* CaNb$_2$O$_6$ [P4$_2$/mnm]: rSCAN calculated band gap 2.41 eV
* 2H-WSe$_2$: rev-vdW-DF2 calculated band gap 0.99 eV; vs observed: band gap 1.16 eV (single crystal, indirect, photocurrent spectroscopy)
* K$_2$PtC$_2$ [P$\bar{3}$m1]: r2SCAN (remark: doubtful) hole mass (harmonic mean over directions) 0.468 m_e
* MnCr2S4 [C2/m], +2.4% uniaxial strain along [010]: PW91+U largest spin moment on one atom 4.356 μB; vs observed: unstrained MnCr2S4 (Fd-3m): ordered moment 4.7 μB (powder, for Mn, 4.2 K, neutron diffraction)
* BaCdAsF [P4/nmm]: PBEsol formation energy -1.86 eV/atom
* Hf2MoCN2 [Imm2, No. 44]: PET-OMat-S (machine-learned potential) lowest optical phonon at the zone centre (negative if imaginary) 111.9 cm⁻¹
* ordered CoGe$_{0.25}$Si$_{0.75}$ [R3], +1.5% uniaxial deformation along [0001]: PBEsol lattice constant a 6.245 Å, lattice constant c 7.848 Å, density 7.380 g/cm³, mean distance to the nearest neighbour 2.319 Å, shortest distance from Ge to its first shell of neighbours 2.371 Å, longest distance from Ge to its first shell of neighbours 2.763 Å
* Tl$_2$Ga$_2$SSe$_3$ [P3m1]: HSE06@PBE (remark: doubtful: the gap is so narrow that the bands may be crossed or inverted) calculated smallest direct gap 0.108 eV
* ordered In$_{0.8}$Al$_{0.2}$N [C2/m], under biaxial strain of +1% in the (001) plane: GFN1-xTB (tight binding) energy relative to the unstrained cell 2.057 meV/atom, mean in-plane stress, positive in tension 2.325 GPa
* PbSiCSe [R3m], under 2 GPa pressure: GLLB-SC (remark: doubtful) hole mass (harmonic mean over directions) 0.503 m_e
* SrSn$_2$Si$_2$ [P$\bar{3}$m1], at the lattice parameters of SrAl$_2$Si$_2$: optB86b-vdW density of states within about 0.2 eV of the Fermi level 0.457 states/eV per atom
* SnPtTe$_4$ [P2/m]: PBEsol volume 26.9 Å³/atom
* ordered SnS$_{0.25}$Se$_{0.75}$ [Pmmm]: PET-MAD-S 1.6 (machine-learned potential) formation energy -0.41 eV/atom
* Al2PSb [R3m], -1.5% biaxial strain in the (10-10) plane, other dimensions held: WC calculated smallest direct gap 0.324 eV
* ordered NbAs$_{0.5}$P$_{0.5}$ [Imm2], under biaxial strain of +0.8% in the (001) plane: vdW-DF-C09 calculated band gap 0.00 eV
* BaSr3 [Fm-3m]: PBE+SOC bulk modulus 11 GPa
* BaAl$_4$ [I4/mmm], -4.5% (100) biaxial strain, out-of-plane dimension fixed: PET-MAD-S 1.6 (machine-learned potential) energy relative to the unstrained cell 44.94 meV/atom, mean in-plane stress, positive in tension -7.555 GPa
* orthorhombic tridymite (SiO$_2$) [C222$_1$], under biaxial strain of -1% in the (001) plane: non-SCC DFTB (tight binding) (remark: without LO-TO splitting) highest zone-center phonon frequency 1241 cm-1; vs observed: unstrained SiO2 (P42/mnm): highest zone-centre phonon 966.2 cm⁻¹ (Raman)
* NiHg$_4$ [Im$\bar{3}$m], under 4.5 GPa pressure: PET-OMat-S (machine-learned potential) volume 22.1 Å³/atom
* SnMgSTe [R3m], under biaxial strain of -1% in the (0001) plane: r2SCAN+rVV10 lattice constant a 4.059 Å, lattice constant c 21.25 Å, density 4.973 g/cm³, mean distance to the nearest neighbour 2.782 Å, shortest distance from Te to its first shell of neighbours 3.010 Å, longest distance from Te to its first shell of neighbours 3.142 Å
* Ge$_2$BiAsTe$_5$ [P3m1], ordering with P3m1 symmetry, 10% of pairs unlike: PBE (remark: doubtful: it includes the strain energy of another functional's geometry) energy relative to the P3m1 order with 20% unlike pairs 17.66 meV/atom
* Zn$_3$MoN$_4$ [P2$_1$]: r2SCAN hole mass (harmonic mean over directions) 0.815 m_e, energy relative to the Pmn21 order 158.4 meV/atom
* InB$_7$N$_4$P$_4$ [Pmm2]: GFN1-xTB (tight binding) volume 12.5 Å³/atom
* InAlN2 [R-3m]: HSE06 calculated band gap 2.81 eV; vs observed: Al0.5In0.5N (alloy, wurtzite, P63mc): optical gap 2.56 eV (film, sputtered on sapphire, degenerate n-type 10^20-10^21 cm-3, Burstein-Moss shifted)
* CdZnIn$_4$O$_8$ [F$\bar{4}$3m]: MS2 mean electron effective mass 0.18 m_e
* ordered Zr$_{0.5}$Ti$_{4.5}$Ge$_3$ [Amm2]: PBE density of states within about 0.4 eV of the Fermi level 0.752 states/eV per atom
* FeB$_3$N$_4$ [P$\bar{6}$m2], under 1.5 GPa pressure: PBE+D3(BJ) density of states within about 0.2 eV of the Fermi level 0.164 states/eV per atom
* CsW3O9 [P6/mmm], +1% uniaxial strain along [0001]: PBEsol mean transverse strain -0.078 %
* ordered In$_{0.4}$Ga$_{0.6}$As [R3m], under biaxial strain of +0.75% in the (0001) plane: PBEsol lattice constant a 4.154 Å, lattice constant c 50.45 Å, density 5.375 g/cm³, mean distance to the nearest neighbour 2.490 Å, shortest distance from In to its first shell of neighbours 2.587 Å, longest distance from In to its first shell of neighbours 2.633 Å
* CrMoN2 [Cm], +1.2% biaxial strain in the (100) plane: PBEsol (remark: doubtful: the cells may differ in a second way, such as a distortion that only some of them made, so their differences needn't come from the stated change) density of states within about 0.4 eV of the Fermi level 0.545 states/eV per atom, energy relative to the unstrained cell 4.489 meV/atom
* Ge3Si [P3m1], -1% uniaxial strain along [0001]: GFN1-xTB (tight binding) lowest optical phonon at the zone centre (negative if imaginary) 52.93 cm⁻¹
* V$_2$Ta$_3$C$_5$ [C2/m]: r2SCAN density of states within about 0.2 eV of the Fermi level 0.458 states/eV per atom